{"compound": "Ni2Pt2GeSi3", "space_group": "#6", "system": "2.5 GPa", "method": "PBEsol", "unit-cell edge length a [Å]": 5.843, "length of lattice vector b [Å]": 3.483, "unit-cell edge length c [Å]": 10.66, "mass per unit volume [g/cm³]": 10.17, "mean nearest-neighbor separation [Å]": 2.344, "shortest center-to-vertex distance in the Ni coordination polyhedron [Å]": 2.259}
{"compound": "ZnSiS3", "space_group": "Cc", "method": "PBEsol", "unit-cell edge length a [Å]": 6.192, "length of lattice vector b [Å]": 11.12, "unit-cell edge length c [Å]": 6.056, "mass per unit volume [g/cm³]": 3.099, "mean nearest-neighbor separation [Å]": 2.138, "β (conventional cell) [degrees]": 102.9}
{"compound": "WSSe", "space_group": "P-6m2", "method": "PBE+D3(BJ)", "unit-cell edge length a [Å]": 3.214, "unit-cell edge length c [Å]": 12.46, "mass per unit volume [g/cm³]": 8.781, "mean nearest-neighbor separation [Å]": 2.473}
{"compound": "ZrTiBr3Cl3", "space_group": "#157", "system": "-0.5% (0001) biaxial strain", "method": "PBE+D3(BJ)", "unit-cell edge length a [Å]": 6.479, "unit-cell edge length c [Å]": 5.969, "mass per unit volume [g/cm³]": 3.712, "mean nearest-neighbor separation [Å]": 2.509, "shortest center-to-vertex distance in the Zr coordination polyhedron [Å]": 2.512, "maximum distance from Zr to its first-shell neighbors [Å]": 3.031}
{"compound": "InGa4AlAs6", "space_group": "#156", "system": "ε_[0001] = -1%, uniaxial", "method": "PBEsol", "unit-cell edge length a [Å]": 4.047, "unit-cell edge length c [Å]": 19.84, "mass per unit volume [g/cm³]": 5.136, "mean nearest-neighbor separation [Å]": 2.458, "shortest center-to-vertex distance in the As coordination polyhedron [Å]": 2.438, "maximum distance from As to its first-shell neighbors [Å]": 2.613}
{"compound": "GeSi2", "space_group": "#156", "system": "-1.6% (11-20) biaxial strain", "method": "PBEsol", "unit-cell edge length a [Å]": 3.855, "unit-cell edge length c [Å]": 9.374, "mass per unit volume [g/cm³]": 3.503, "mean nearest-neighbor separation [Å]": 2.346, "shortest center-to-vertex distance in the Si coordination polyhedron [Å]": 2.324, "maximum distance from Si to its first-shell neighbors [Å]": 2.379}
{"compound": "SiWO5", "space_group": "I4mm", "system": "at 9 GPa", "method": "PBE", "unit-cell edge length a [Å]": 4.903, "unit-cell edge length c [Å]": 8.275, "mass per unit volume [g/cm³]": 4.874, "mean nearest-neighbor separation [Å]": 1.695, "Si-site bond length averaged over the 5 nearest neighbours [Å]": 1.686}
{"compound": "TiAu2", "space_group": "#139", "method": "PBEsol", "unit-cell edge length a [Å]": 3.413, "unit-cell edge length c [Å]": 8.457, "mass per unit volume [g/cm³]": 14.89, "mean nearest-neighbor separation [Å]": 2.788, "shortest center-to-vertex distance in the Ti coordination polyhedron [Å]": 2.788, "maximum distance from Ti to its first-shell neighbors [Å]": 2.833, "expt.": "a = 3.419 Å"}
{"compound": "SiO2", "space_group": "#20", "system": "ε_[001] = +1%, uniaxial", "method": "r2SCAN", "unit-cell edge length a [Å]": 4.961, "length of lattice vector b [Å]": 8.817, "unit-cell edge length c [Å]": 8.288, "mass per unit volume [g/cm³]": 2.201, "mean nearest-neighbor separation [Å]": 1.608, "shortest center-to-vertex distance in the O coordination polyhedron [Å]": 1.604, "expt.": "SiO2 (C2221): a = 5.034, b = 8.755, c = 8.212 Å (diffraction, on the paper's own axes); unstrained SiO2 (α-tridymite, C2221): density = 2.26 g/cm³"}
{"compound": "MnFe3", "space_group": "#123", "system": "-2% (110) biaxial strain", "method": "PBE", "unit-cell edge length a [Å]": 4.037, "unit-cell edge length c [Å]": 2.746, "mass per unit volume [g/cm³]": 8.265, "mean nearest-neighbor separation [Å]": 2.441, "shortest center-to-vertex distance in the Fe coordination polyhedron [Å]": 2.441, "maximum distance from Fe to its first-shell neighbors [Å]": 2.441}
{"compound": "BaTi2HfO6", "space_group": "#123", "method": "r2SCAN", "unit-cell edge length a [Å]": 3.926, "unit-cell edge length c [Å]": 7.687, "mass per unit volume [g/cm³]": 7.114, "mean nearest-neighbor separation [Å]": 2.073, "shortest center-to-vertex distance in the O coordination polyhedron [Å]": 1.833, "maximum distance from O to its first-shell neighbors [Å]": 2.011}
{"compound": "Hf2Zr2C3N", "space_group": "#166", "system": "+2.4% (0001) biaxial strain", "method": "PBEsol", "unit-cell edge length a [Å]": 3.343, "unit-cell edge length c [Å]": 31.48, "mass per unit volume [g/cm³]": 9.639, "mean nearest-neighbor separation [Å]": 2.316, "shortest center-to-vertex distance in the C coordination polyhedron [Å]": 2.304, "maximum distance from C to its first-shell neighbors [Å]": 2.357}
{"compound": "HfSSe", "space_group": "P3m1", "system": "+3% uniaxial strain along [0001]", "method": "PBE+D3(BJ)", "unit-cell edge length a [Å]": 3.651, "unit-cell edge length c [Å]": 6.103, "mass per unit volume [g/cm³]": 6.823, "mean nearest-neighbor separation [Å]": 2.581, "shortest center-to-vertex distance in the Hf coordination polyhedron [Å]": 2.536, "maximum distance from Hf to its first-shell neighbors [Å]": 2.671}
{"compound": "Ti2Fe4O9", "space_group": "#9", "method": "PBE+U", "unit-cell edge length a [Å]": 9.784, "length of lattice vector b [Å]": 5.140, "unit-cell edge length c [Å]": 12.86, "β (conventional cell) [degrees]": 93.90}
{"compound": "YMn8Ni4", "space_group": "I4/mmm", "method": "PBE", "unit-cell edge length a [Å]": 8.513, "unit-cell edge length c [Å]": 4.787}
{"compound": "Al2B4N5P", "space_group": "#156", "method": "r²SCAN+D3(BJ)", "unit-cell edge length a [Å]": 2.858, "unit-cell edge length c [Å]": 20.57, "mass per unit volume [g/cm³]": 2.261, "mean nearest-neighbor separation [Å]": 1.660, "shortest center-to-vertex distance in the Al coordination polyhedron [Å]": 1.651, "maximum distance from Al to its first-shell neighbors [Å]": 1.652}